First-principles data

Compound	Space group	System	Theory	Remark	Result	measured
La2RhPdB2N2	P-4m2	-	PET-OMat-S (machine-learned potential)	-	lowest ω_opt(Γ) (< 0 if imaginary) 101.1 cm-1	-
Rb3NiO2	P4_2/mnm	+0.75% uniaxial deformation along [110]	PBEsol	-	DOS near EF (about ±0.4 eV) 0.469 states/eV per atom; spin polarisation near the Fermi level -98.03 %; maximum local spin moment 0.753 μB; strain energy Es 0.221 meV per atom; σ (uniaxial, tension positive) 0.433 GPa	-
SrPbO3	R-3c	-	LAK	-	theoretical Eg^dir 0.823 eV	SrPbO3 (Pnma): band gap = 1.76 eV (optical)
BiOF	-	2D sheet	r²SCAN	-	E_vac − E_CBM 2.88 eV	-
Cs4RhO4	C2/m	-	MACE-MPA-0 (machine-learned potential)	-	lowest ω_opt(Γ) (< 0 if imaginary) 47.19 cm-1	-
Co3RuNi4Si4	P-1	(100) plane strained biaxially by +2%	r²SCAN	-	DOS near EF (about ±0.4 eV) 0.792 states/eV per atom; strain energy Es 9.599 meV per atom; mean in-plane stress (negative in compression) 6.969 GPa	-
cubic perovskite LaAlO3	-	-	RPA@r2SCAN	-	E_f -3.63 eV per atom	La2Al2O6 (R-3c): formation enthalpy = -3588 kJ/mol (298 K)
V2MoGe2	P4/mbm	-	PET-OMAD-S (machine-learned potential)	-	lowest ω_opt(Γ) (< 0 if imaginary) 83.67 cm-1	-
FeCoNi4	P2_1/m	-	HSE06	-	magnetic moment per atom 1.38 μ_B/atom	-
La6Sn3O2	I4/mmm	(001) plane strained biaxially by +1.6%	r²SCAN	-	a-axis lattice constant 4.999 Å; unit-cell edge length c 26.27 Å; ρ 6.180 g/cm3; mean distance to the closest neighbouring atom 2.723 Å; shortest bond length from La to its first coordination sphere 2.414 Å; longest La bond length in the first coordination shell 2.559 Å	-
Ru2CoAl4	P4/mmm	-	MACE-MPA-0 (machine-learned potential)	-	elastic constant C44 86.28 GPa; Poisson's ratio (Hill) 0.292; polycrystalline P-wave velocity 6.705 km/s; speed of sound (shear waves, polycrystal) 3.635 km/s; θD from the mean sound velocity 497.0 K	-
TlCrIO6	C2	spins up-up-down	PBEsol	-	mean distance to the closest neighbouring atom 1.975 Å	-
Co5Al	P-62m	(0001) plane strained biaxially by -1%	LDA	-	DOS near EF (about ±0.2 eV) 1.325 states/eV per atom; spin polarisation near the Fermi level -58.64 %; maximum local spin moment 1.312 μB; strain energy Es 3.635 meV per atom; mean in-plane stress (negative in compression) -5.193 GPa	-
Bi2InS4I	C2/m	-1.5% biaxial strain in the (001) plane	r²SCAN	-	a-axis lattice constant 12.53 Å; b lattice parameter 3.895 Å; unit-cell edge length c 9.936 Å; ρ 6.009 g/cm3; mean distance to the closest neighbouring atom 2.730 Å; shortest bond length from I to its first coordination sphere 3.416 Å	-
BaMoS4	I41/a	+1.6% biaxial strain in the (001) plane	r²SCAN	-	strain energy Es 1.971 meV per atom; mean in-plane stress (negative in compression) 0.721 GPa	-
Zr3Rh2PdAl3	P-62m	-	WC	-	theoretical band-gap energy 0.00 eV	-
Sc4RhCo2Mg	R-3m	-	PET-OMat-S (machine-learned potential)	-	elastic constant C44 48.26 GPa; Poisson's ratio (Hill) 0.311; polycrystalline P-wave velocity 5.364 km/s; speed of sound (shear waves, polycrystal) 2.811 km/s; θD from the mean sound velocity 362.6 K	-
MgNiPI	Pmm2	-	r²SCAN	-	ρ 4.120 g/cm3; mean distance to the closest neighbouring atom 2.367 Å; a-axis lattice constant 3.757 Å; b lattice parameter 4.275 Å; unit-cell edge length c 6.045 Å; ⟨d⟩ from the Ni site to its 2 NNs 2.171 Å	-
Pt2CuAl	P2/m	+2% uniaxial strain along [001]	r²SCAN	-	average volume per atom 14.3 Å³/atom	-
VCu5	Cmmm	-	r²SCAN	-	DOS near EF (about ±0.2 eV) 0.516 states/eV per atom; spin polarisation near the Fermi level 16.75 %; maximum local spin moment 2.085 μB	-
Ti5Ni3	Im-3m	-	PET-OMat-S (machine-learned potential)	-	average volume per atom 14.2 Å³/atom	-
AlNiO3	R3c	lattice parameters set to TiNiO3 values	MGGAC	-	DOS near EF (about ±0.2 eV) 0.209 states/eV per atom; spin polarisation near the Fermi level 100 %; maximum local spin moment 1.133 μB	-
RePtS2Se2	Pm	-	vdW-DF-cx	-	theoretical band-gap energy 0.00 eV	-
CoNiCl6	P-31m	+2% uniaxial deformation along [0001]	r2SCAN+rVV10	doubtful: the average over energy may be far from the value at the Fermi level itself, and can even change the other way	DOS near EF (about ±0.2 eV) 0.473 states/eV per atom	-
Ti2Co3Al2	R3m	-	SevenNet-l3i5 (machine-learned potential)	-	average volume per atom 13.3 Å³/atom	-
Ba2MgSO6	Fm-3m	lattice parameters set to Sr2MgSO6 values	HSE06@PBE	-	theoretical band-gap energy 4.29 eV	-
V5Mo3	P4/mmm	+1.2% uniaxial deformation along [001]	optB86b-vdW	-	DOS near EF (about ±0.2 eV) 1.053 states/eV per atom	-
IrPtAg2Al4	P4mm	-	SevenNet-l3i5 (machine-learned potential)	-	modulus of rigidity (Hill average) 12.67 GPa; VRH Young's modulus 36.67 GPa; elastic constant C11 136.0 GPa; elastic constant C12 126.7 GPa; elastic constant C13 98.46 GPa; elastic constant C33 128.6 GPa	-
Ta3Co4Ge2Si2	Immm	-	r²SCAN	-	DOS near EF (about ±0.4 eV) 0.472 states/eV per atom; modulus of rigidity (Hill average) 125.7 GPa; VRH Young's modulus 319.0 GPa; Poisson's ratio (Hill) 0.269; polycrystalline P-wave velocity 5.952 km/s; speed of sound (shear waves, polycrystal) 3.346 km/s	-
Cu	Fm-3m	uniaxial strain ∥ [001]: +3%, transverse dimensions constant	GFN1-xTB (tight binding)	-	strain energy Es 3.592 meV per atom; σ (uniaxial, tension positive) 2.498 GPa	-
AuSe2Br6	P-1	pressure: 4 GPa	rev-vdW-DF2	-	DOS near EF (about ±0.2 eV) 0.325 states/eV per atom	-
Pd6Se	R-3m	-	MVS	-	theoretical band-gap energy 0.00 eV	-